Y6O in P-31m, on the lattice of Sc6O by TPSS → D(E) averaged from about 0.2 eV below to about 0.2 eV above E_F 1.083 states/eV per atom
MgCdSTe in Pmm2, -1.5% biaxial strain in the (001) plane by HSE06 → computed lowest direct bandgap 1.881 eV
MoNiSi2 in P4/nmm by PET-OMat-S (machine-learned potential) → bulk modulus B 184 GPa
GaAuZr in P63mc by r2SCAN → formation energy per atom -0.7 eV/atom
Hg4SnSe5 in I-4 by B3LYP → computed E_g 1.5 eV
SnCa2S4 in Pbam by r2SCAN → average volume per atom 23 Å^3/atom
Cu3PSe4 in P-43m, +1% biaxial strain in the (001) plane by SCAN → computed E_g 0.0 eV; vs experiment: unstrained Cu3PSe4 (Pmn21): band gap 1.35 eV (optical band gap)
ordered TaW0.5Mo0.5 in Fm-3m by EAM (force field) (remark: without LO-TO splitting) → maximum zone-center phonon frequency (no LO-TO splitting) 213 cm⁻¹
SnCa2Te3 in P-3m1 by HSE06 → computed E_g 1.8 eV
Te4AsP3I4 in P3m1 by LDA → computed E_g 0.8 eV
ordered Cs0.5K0.5CdAs0.25P0.75 in Cm, at 1 GPa by TASK → computed E_g 1.3 eV
SnCuPdPt in I-4m2 by PBEsol → ρ × λ (directional average) 10.79 10⁻¹⁶ Ω m², (ρλ)_ab 14.80 10⁻¹⁶ Ω m², c-axis resistivity–mean free path product 6.997 10⁻¹⁶ Ω m², Voigt-Reuss-Hill Poisson ratio ν_VRH 0.376, polycrystalline P-wave velocity 4.353 km s⁻¹, v_t (polycrystal) 1.939 km s⁻¹